Q: What does r2SCAN give for BaSF in Cmce?
A: The shear modulus G is 20 GPa and the Young's modulus (Y) is 53 GPa.

Q: What does r2SCAN give for K5Te3 in I4/m?
A: The shear modulus G is 10 GPa and the Young's modulus (Y) is 25 GPa.

Task: estimate the r2SCAN+U result for Fe2Sr2O5 in Fmmm.
Answer: shear modulus G 54 GPa and Young's modulus (Y) 142 GPa

Task: estimate the r2SCAN result for Ni9TaSb2 in P4/mmm.
Answer: shear modulus G 84 GPa and Young's modulus (Y) 220 GPa

Q: What does r2SCAN give for CaMnGe in P4/nmm?
A: The shear modulus G is 44 GPa and the Young's modulus (Y) is 105 GPa.

Q: What does r2SCAN give for Cu2TlSe2S in Cmc21?
A: The shear modulus G is 19 GPa and the Young's modulus (Y) is 52.6 GPa.

Q: What does r2SCAN+U+rVV10 give for SrTe2 in I4/mcm?
A: The shear modulus G is 23 GPa and the Young's modulus (Y) is 56 GPa.

Q: What does r2SCAN give for cubic perovskite SrFeO3 in Pm-3m?
A: The shear modulus G is 105.4 GPa and the Young's modulus (Y) is 259 GPa.

Q: What does PBEsol give for InRu3V2 in P4/mmm?
A: The shear modulus G is 89 GPa and the Young's modulus (Y) is 234 GPa.

Task: estimate the PBEsol result for AlZn7Ca2 in P-4m2.
Answer: shear modulus G 23 GPa and Young's modulus (Y) 62 GPa

Task: estimate the r2SCAN+U result for Ni3Ca2O8 in C2/m.
Answer: shear modulus G 61 GPa and Young's modulus (Y) 161 GPa

Q: What does r2SCAN+U give for V2CrCsO7 in P2/c?
A: The shear modulus G is 42 GPa and the Young's modulus (Y) is 104 GPa.

Task: estimate the PBEsol result for AlIrY in Pnma.
Answer: shear modulus G 41 GPa and Young's modulus (Y) 111 GPa

Task: estimate the r2SCAN result for thulium mononitride in Fm-3m.
Answer: shear modulus G 149 GPa and Young's modulus (Y) 354 GPa

Task: estimate the r2SCAN result for CrZr3S6 in R-3.
Answer: shear modulus G 43 GPa and Young's modulus (Y) 103 GPa

Q: What does r2SCAN give for MoNb2Ti3B4 in Amm2?
A: The shear modulus G is 167.6 GPa and the Young's modulus (Y) is 404 GPa.

Q: What does r2SCAN give for YSb3Te6 in R3m?
A: The shear modulus G is 15 GPa and the Young's modulus (Y) is 38 GPa.

Task: estimate the r2SCAN result for Fe6GeB2 in C2/m.
Answer: shear modulus G 80 GPa and Young's modulus (Y) 210 GPa

Task: estimate the r2SCAN+rVV10 result for NbCuAg2Te4 in P-42m.
Answer: shear modulus G 15 GPa and Young's modulus (Y) 37 GPa

Q: What does r2SCAN give for H6SiC3ONF5 in Pnma?
A: The shear modulus G is 2 GPa and the Young's modulus (Y) is 5 GPa.

In the lab, GaSb (F-43m) shows a shear modulus of 34.2 GPa (isotropic average of measured elastic constants) and a Young's modulus of 76 GPa (cubic, 298 K).
Task: estimate the r2SCAN+rVV10 result for gallium(III) antimonide-I.
Answer: shear modulus G 35 GPa and Young's modulus (Y) 87 GPa

Q: What does r2SCAN give for Sr3Se2O6Cl2 in C2?
A: The shear modulus G is 20 GPa and the Young's modulus (Y) is 52 GPa.

Task: estimate the r2SCAN result for Ti5TaOs4 in P4/mmm.
Answer: shear modulus G 123 GPa and Young's modulus (Y) 313 GPa

Q: What does r2SCAN give for GePN3 in P21?
A: The shear modulus G is 95 GPa and the Young's modulus (Y) is 225 GPa.

Q: What does r2SCAN+rVV10 give for W4Nb in C2/m?
A: The shear modulus G is 137.1 GPa and the Young's modulus (Y) is 356 GPa.

Q: What does r2SCAN give for Fe2CoAl in F-43m?
A: The shear modulus G is 62 GPa and the Young's modulus (Y) is 165 GPa.

Q: What does r2SCAN+rVV10 give for Bi2Hg4Rb3 in C2/m?
A: The shear modulus G is 12 GPa and the Young's modulus (Y) is 30 GPa.

Q: What does r2SCAN give for ScBi3O6 in R-3?
A: The shear modulus G is 36 GPa and the Young's modulus (Y) is 92 GPa.

Task: estimate the r2SCAN+rVV10 result for B1 calcium monotelluride.
Answer: shear modulus G 27 GPa and Young's modulus (Y) 68 GPa

Q: What does r2SCAN give for rhombohedral BiAlO3 in R3c?
A: The shear modulus G is 72 GPa and the Young's modulus (Y) is 183 GPa.

Q: What does r2SCAN give for ZnNi2O3(O2) in C2/m?
A: The shear modulus G is 31 GPa and the Young's modulus (Y) is 84 GPa.

Q: What does r2SCAN give for TlCs2F6 in Fm-3m?
A: The shear modulus G is 4 GPa and the Young's modulus (Y) is 11 GPa.